When NiSO4 (Cmcm) is measured, a = 5.155, b = 7.842, c = 6.338 Å (diffraction, on the paper's own axes). Within AM05, nickel sulfate in Cmcm is found to have an a-axis length of 5.151 Å, a b-axis lattice constant of 7.874 Å and a length of lattice vector c of 6.297 Å. In experiments on Fe2Nb (P63/mmc), a = 4.838, c = 7.885 Å (C14 Laves, powder XRD). C14 Laves phase Fe2Nb was studied in optB88-vdW, where its a-axis length equals 4.753 Å and its length of lattice vector c equals 7.855 Å. Measurements on LaFe4Sb12 (Im-3) find a = 9.139 Å (filled skutterudite). LaFe4Sb12 in Im-3 was studied in PBEsol, where its a-axis length equals 9.053 Å. As measured, Rb3Sb2Br9 (P-3m1) has a = 7.939, c = 9.718 Å (diffraction). Rb3Sb2Br9 in P-3m1 was studied in BEEF-vdW, where its a-axis length equals 8.064 Å and its length of lattice vector c equals 9.945 Å. In experiments on TiOCl (Pmmn), a = 3.354 Å (295 K, powder X-ray Rietveld refinement, on the paper's own axes). titanium(III) oxychloride in Pmmn was studied in B3LYP (remark: it relaxed far from the starting structure), where its a-axis length equals 3.460 Å, its b-axis lattice constant equals 3.787 Å and its length of lattice vector c equals 12.095 Å. As measured, NaClO3 (P213) has a = 6.568 Å (298 K). NaClO3 in P213 was studied in optB86b-vdW, where its a-axis length equals 6.560 Å. Within revTPSS, Co3Nb in P63mc is found to have an a-axis length of 4.650 Å and a length of lattice vector c of 15.312 Å. Experiment gives NH6AsO4 (I-42d) a = 7.698, c = 7.719 Å. NH6AsO4 in I-42d was studied in RPBE, where its a-axis length equals 7.591 Å and its length of lattice vector c equals 8.890 Å. Measurements on Cu2ZnSiS4 (Pmn21) find a = 7.437, b = 6.4, c = 6.139 Å (single crystal, 296 K, single-crystal X-ray diffraction, on the paper's own axes). copper zinc silicon sulfide in Pmn21 was studied in optB88-vdW, where its a-axis length equals 7.371 Å, its b-axis lattice constant equals 6.466 Å and its length of lattice vector c equals 6.174 Å. In experiments on LuLa3Se6 (Pnnm), a = 14.62, b = 17.574, c = 4.154 Å (193 K, diffraction, on the paper's own axes). Within revPBE+D3, LuLa3Se6 in Pnnm is found to have an a-axis length of 14.524 Å, a b-axis lattice constant of 17.448 Å and a length of lattice vector c of 4.124 Å. In the lab, RhHo (Pm-3m) shows a = 3.377 Å (CsCl type, 298 K). Within PBE+D3, B2 RhHo is found to have an a-axis length of 3.367 Å. Experimentally, Pd2Si (P-62m) has a = 6.496 Å (Fe2P type (C22), Pd-rich limit). Within r²SCAN, palladium silicide in P-62m is found to have an a-axis length of 6.460 Å and a length of lattice vector c of 3.518 Å. Measurements on TlMnCl3 (Pm-3m) find a = 5.02 Å (G0, cubic perovskite, 330 K). cubic perovskite thallium manganese chloride was studied in BLYP, where its a-axis length equals 5.144 Å. As measured, Ba3Ho2P4S16 (Pbcn) has a = 19.088, b = 10.248, c = 12.565 Å (293 K, diffraction, on the paper's own axes). Within RPBE, Ba3Ho2P4S16 in Pbcn is found to have an a-axis length of 19.957 Å, a b-axis lattice constant of 10.649 Å and a length of lattice vector c of 13.027 Å. When LaCuOS (P4/nmm) is measured, a = 3.996, c = 8.517 Å (powder, X-ray diffraction). LaCuOS in P4/nmm was studied in LAK, where its a-axis length equals 4.027 Å and its length of lattice vector c equals 8.699 Å. Ag2KSbS3 in P-1 was studied in HSE06, where its a-axis length equals 6.850 Å, its b-axis lattice constant equals 9.495 Å, its length of lattice vector c equals 11.081 Å, its α equals 91.60 deg, its unit cell parameter beta equals 92.50 deg and its unit-cell parameter γ equals 89.91 deg. In experiments on Cu2CdSiS4 (Pmn21), a = 7.609, b = 6.481, c = 6.249 Å (single crystal, 296 K, single-crystal XRD, on the paper's own axes). Cu2CdSiS4 in Pmn21 was studied in HSE06+D3, where its a-axis length equals 7.538 Å, its b-axis lattice constant equals 6.392 Å and its length of lattice vector c equals 6.192 Å. As measured, AuTeI (P21/c) has a = 7.313, b = 7.624, c = 7.255 Å (crystal structure determination, on the paper's own axes). AuTeI in P21/c was studied in r2SCAN-L, where its a-axis length equals 7.645 Å, its b-axis lattice constant equals 7.837 Å, its length of lattice vector c equals 7.342 Å and its unit cell parameter beta equals 105.81 deg. When Cu3NbSe4 (P-43m) is measured, a = 5.638 Å (X-ray diffraction). Within r²SCAN, sulvanite-type copper niobium selenide is found to have an a-axis length of 5.664 Å. Experimentally, SiS2 (Ibam) has a = 5.564 Å (structure determination, on the paper's own axes). Within vdW-DF-cx, orthorhombic silicon disulfide is found to have an a-axis length of 5.528 Å, a b-axis lattice constant of 9.486 Å and a length of lattice vector c of 5.552 Å. In experiments on Ga5Ba4LiSe12 (P-421c), a = 13.591, c = 6.515 Å (93 K, diffraction). Within SCAN, Ga5Ba4LiSe12 in P-421c is found to have an a-axis length of 13.698 Å and a length of lattice vector c of 6.544 Å. As measured, LuPd (Pm-3m) has a = 3.415 Å (CsCl type). CsCl-type LuPd in Pm-3m was studied in LAK, where its a-axis length equals 3.478 Å. Experimentally, K2Cd(CN)4 (Fd-3m) has a = 12.87 Å (H1_1 (spinel type), diffraction). Within LAK, spinel-type potassium tetracyanocadmate is found to have an a-axis length of 12.800 Å. Experimentally, VAlTe2O8 (P21/c) has a = 7.935 Å (298 K, X-ray diffraction, on the paper's own axes). Within rev-vdW-DF2, VAlTe2O8 in P21/c is found to have an a-axis length of 7.891 Å, a b-axis lattice constant of 4.836 Å, a length of lattice vector c of 17.625 Å and a unit cell parameter beta of 113.18 deg. In experiments on GaMnNi2 (Fm-3m), a = 5.822 Å (L2_1, single crystal). Within BEEF-vdW, L21 GaMnNi2 is found to have an a-axis length of 5.850 Å. Experimentally, Fe2LuO4 (R-3m) has a = 3.433 Å ((1,1)-type). Within optB88-vdW, Fe2LuO4 in R-3m is found to have an a-axis length of 3.415 Å and a length of lattice vector c of 25.249 Å. As measured, ZnLa2BaO5 (I4/mcm) has a = 6.91, c = 11.598 Å (diffraction). ZnLa2BaO5 in I4/mcm was studied in r2SCAN+D3, where its a-axis length equals 6.879 Å and its length of lattice vector c equals 11.546 Å. When Ti2Sm2O5S2 (I4/mmm) is measured, a = 3.819, c = 22.964 Å (diffraction). Within revTPSS, Ti2Sm2O5S2 in I4/mmm is found to have an a-axis length of 3.833 Å and a length of lattice vector c of 22.988 Å. In experiments on MgF2 (P42/mnm), a = 4.623, c = 3.052 Å (tetragonal, 298 K). rutile magnesium fluoride was studied in r2SCAN0, where its a-axis length equals 4.590 Å and its length of lattice vector c equals 3.026 Å. In the lab, ZrCuRbS3 (Cmcm) shows a = 3.76 Å (single crystal, 293 K, single-crystal X-ray diffraction, on the paper's own axes). Within HSEsol, ZrCuRbS3 in Cmcm is found to have an a-axis length of 3.730 Å, a b-axis lattice constant of 14.576 Å and a length of lattice vector c of 9.717 Å. In the lab, WCl6 (R-3) shows a = 6.088, c = 16.68 Å (α). Within r2SCAN-L, tungsten hexachloride in R-3 is found to have an a-axis length of 6.212 Å and a length of lattice vector c of 17.025 Å. When CuAl2 (I4/mcm) is measured, a = 6.063, c = 4.872 Å (CuAl2 type (tI12)). theta-CuAl2 in I4/mcm was studied in revPBE+D3, where its a-axis length equals 5.923 Å and its length of lattice vector c equals 4.765 Å.